Calculated properties

Compound, Space group, Case, lab value, Theory, Remark, Result
Ag3NbSe3Te, R3m, -, -, r2SCAN, -, electron effective mass 1.18 m₀
Zr4O4TeS3, I4mm, -, -, r2SCAN, -, electron effective mass 0.43 m₀
monoclinic As2 Bi3 Sb1 Y6, "C2/m, #12", at 1 GPa, -, r2SCAN, -, cell parameter a 18.84 angstrom; b 4.304 angstrom; unit cell dimension c 8.664 angstrom; density 6.965 g/cm3; avg. NN distance rNN 2.984 angstrom; shortest Sb–neighbor distance in the first coordination shell 3.041 angstrom
tetragonal Ag1 Li1 Ni4 Zr4, "P4/mnc, #128", -, -, SOGGA, -, ΔHf -0.31 eV per atom
Ga2AlN3, C222, -, -, HSE06, -, volume per atom 11.0 Å³ per atom
1T-VS2, P-3m1, -, -, LDA, -, volume per atom 15.4 Å³ per atom
hexagonal Se2 W1, "P-6m2, #187", at 2 GPa, Se2 W1 (P63/mmc) at ambient pressure: volume = 20.15 Å³/atom (diffraction), HSE06+D3, -, volume per atom 21.0 Å³ per atom
Rb3VCO8, Cm, -, -, HSE06, -, ΔHf -1.72 eV per atom
trigonal Al2 Mn6 O1, "P-3m1, #164", -, -, LAK, doubtful: it includes the strain energy of another functional's geometry, ΔHf -0.41 eV per atom
trigonal Ga4 N1 P3, "P3m1, #156", -, -, MACE-MPA-0 (machine-learned potential), -, volume per atom 18.6 Å³ per atom
tetragonal Al1 O6 Pb2 Ta1, "I4/m, #87", at 6 GPa, -, ωB97X, -, calculated band gap 9.10 eV
Ge2Sn3S6Se4, P3m1, on the lattice of Ti2Sn3S6Se4, -, HSE06+D3(BJ), -, calculated smallest direct gap 1.452 eV